Benchmark for cubic CoSe2

### Band gap
| source | value | notes |
|---|---|---|
| revTPSS | 0.00 eV | calculated |
| vdW-DF2 | 0.00 eV | calculated |
| optB88-vdW | 0.00 eV | calculated |
| LDA | 0.00 eV | calculated |
| r2SCAN | 0.00 eV | calculated |
| HSEsol | 0.00 eV | calculated |
| PBE+D3 | 0.00 eV | calculated |
| PBE | 0.00 eV | calculated |
| RPBE | 0.00 eV | calculated |
| PBEsol | 0.00 eV | calculated |
| rev-vdW-DF2 | 0.00 eV | calculated |
| revPBE | 0.00 eV | calculated |
| HSE06 | 0.00 eV | calculated |
| PBE0 | 0.36 eV | calculated |
| measured | 0 eV | pyrite, a metal, no gap |

### Volume
| source | value | notes |
|---|---|---|
| PBE0 | 17.82 Å³/atom | calculated |
| r2SCAN | 16.99 Å³/atom | calculated |
| AM05 | 15.65 Å³/atom | calculated |
| HSE06 | 17.74 Å³/atom | calculated |
| PBE | 16.66 Å³/atom | calculated |
| rev-vdW-DF2 | 16.29 Å³/atom | calculated |
| LDA | 15.3 Å³/atom | calculated |
| vdW-DF3-opt2 | 16.18 Å³/atom | calculated |
| r2SCAN+rVV10 | 16.7 Å³/atom | calculated |
| PBEsol | 15.69 Å³/atom | calculated |
| revPBE | 17.08 Å³/atom | calculated |
| SevenNet-0 (machine-learned potential) | 16.71 Å³/atom | calculated |
| PET-OMAD-S (machine-learned potential) | 15.65 Å³/atom | calculated |
| r2SCAN+D4 | 16.73 Å³/atom | calculated |
| measured | 16.76 Å³/atom | diffraction |